Computed values

Calculations on orthorhombic ScAlSe3 (Pnma) with HSE06 hybrid DFT yield a calculated band gap of 2.65 eV. Calculations on monoclinic Na2Ti5O11 (C2/m) with DFT (PBEsol) yield a shear modulus of 65 GPa and a Young's modulus of 171 GPa. Calculations on cubic Mo5O12 (P213) with a learned potential, on slabs that it relaxed and DFT didn't yield a mean surface energy of the equilibrium shape, from slabs that a learned potential relaxed and DFT didn't of 0.79 J/m², a share of the equilibrium shape on its main form of face, from slabs that a learned potential relaxed and DFT didn't of 40 %, a flatness of the equilibrium shape, from slabs that a learned potential relaxed and DFT didn't of 1, an elongation of the equilibrium shape, from slabs that a learned potential relaxed and DFT didn't of 1 and a sphericity of the equilibrium shape, from slabs that a learned potential relaxed and DFT didn't of 0.96. Calculations on InAlP2 (Pmn21) with r2SCAN meta-GGA yield a bulk modulus of 79 GPa. With derived from HSE06, and from the study of doping limits (r²SCAN, against HSE06's band edges), we obtain for orthorhombic MgZnPtO4 (Imma) a span between the two doping limits of 1.57 eV. Calculations on monoclinic silver nickelate (C2/m) with r2SCAN meta-GGA yield a volume of 11.3 Å³ per atom. When AgNiO2 (R-3m) is measured, the volume is 11.45 Å³/atom (diffraction). Calculations on Bi2O2Se (I4/mmm) with HSE06 hybrid DFT yield a calculated band gap of 1.10 eV. With r2SCAN meta-GGA, we obtain for orthorhombic HfTaN2 (Pbcm) a net moment of 0.00 μB per atom. Calculations on BiSe2 (P-3m1) with DFT (PBEsol) yield an energy of formation of -0.18 eV per atom. With r2SCAN meta-GGA, we obtain for tetragonal Sc4TiN5 (I4/mmm) a volume of 10.9 Å³ per atom. With r²SCAN+rVV10, we obtain for tetragonal CsPrBr4 (P4/nbm) a volume of 35.2 Å³ per atom. With r2SCAN meta-GGA, we obtain for trigonal Ba2GaTaO6 (P-3m1) a calculated band gap of 4.21 eV. With r2SCAN meta-GGA, we obtain for monoclinic CsRbGa2S4 (C2/c) a calculated band gap of 3.10 eV. Calculations on rhombohedral Ge2S3 (R-3) with optB86b-vdW yield an energy of formation of -0.30 eV per atom. With r2SCAN meta-GGA, we obtain for the (0001) surface of TlScO3 (R-3) an ionization potential of 6.31 eV. Calculations on trigonal Pt19Ag6Au5B4 (P31m) with r2SCAN meta-GGA yield a calculated band gap of 0.00 eV. Calculations on tetragonal SrCa3O2(O2)2 (P4/nmm) with r²SCAN+rVV10 yield a net moment of 0.00 μB per atom. Calculations on triclinic Sr13YCu27PdO28 (P1) with B3LYP yield a volume of 15.8 Å³ per atom. Calculations on orthorhombic Ti3N2 (Immm) with r2SCAN meta-GGA yield a density of 5.03 g/cm³, an energy above competing phases of 4 meV/atom, a cohesive energy of 6.39 eV/atom and a states at Fermi level of 0.46 per eV per atom. Calculations on the (0001) trigonal Ta6BCN surface (P312) with r2SCAN meta-GGA yield a surface energy of 3.10 J/m². Calculations on orthorhombic CaTi4O6 (Cmcm) with r2SCAN meta-GGA yield a net moment of 0.00 μB per atom. Calculations on KTaB2O6 (Cmc21) with DFT (PBEsol) yield a volume of 15.3 Å³ per atom. With r2SCAN meta-GGA, we obtain for Ta9S5 (Aem2) a bulk modulus of 145 GPa. With r²SCAN+rVV10, we obtain for Cs2Pt2In (P-3m1) a net moment of 0.00 μB per atom. With HSE06 hybrid DFT, we obtain for trigonal PbSbTeSeI (P321) a calculated band gap of 1.00 eV. Calculations on the (001) monoclinic Ag17Bi surface (C2/m) (slab: large) with r2SCAN meta-GGA yield an adsorption energy of S by r2SCAN of 0.46 eV. With r²SCAN+U, we obtain for triclinic Nb7V8AsO32 (P1) a shear modulus of 107 GPa and a Young's modulus of 277 GPa. Calculations on the (001) surface of SrLa2Ga2O7 (I4/mmm) with r2SCAN meta-GGA yield a surface energy of 1.10 J/m². With r2SCAN meta-GGA, we obtain for Ni3InPbS2 (R-3m) a net moment of 0.00 μB per atom. Calculations on the (010) surface of Y5Pt2In4 (Pbam) with r2SCAN meta-GGA yield a surface energy of 1.21 J/m². Calculations on rhombohedral Si2AsH4 (R-3) with r2SCAN meta-GGA yield an energy of formation of -0.01 eV per atom. With derived from a search for surface states (r²SCAN), we obtain for CuAlTe2 (I-42d) (remark: may differ on a face or cut of like energy) a share of the crystal's semilocal gap that the face keeps of 69 %.